Formula	Symmetry	Case	Functional	Result	measured
tetragonal NiPtCu8	P4/m, #83	+1.6% biaxial strain in the (001) plane	hybrid DFT (HSE06)	theoretical E_gap 0.00 eV	-
rhombohedral GdRbO2	R-3m, #166	-	hybrid DFT (HSE06)	net spin moment 1.75 μ_B/atom	-
B2 ScCu	Pm-3m, #221	-	DFT (LDA)	mean atomic volume 15.9 Å3/atom	volume = 17.26 Å³/atom (diffraction)
tetragonal YZrIr2Al	I-4m2, #119	-	BEEF-vdW	mean atomic volume 20.2 Å3/atom	-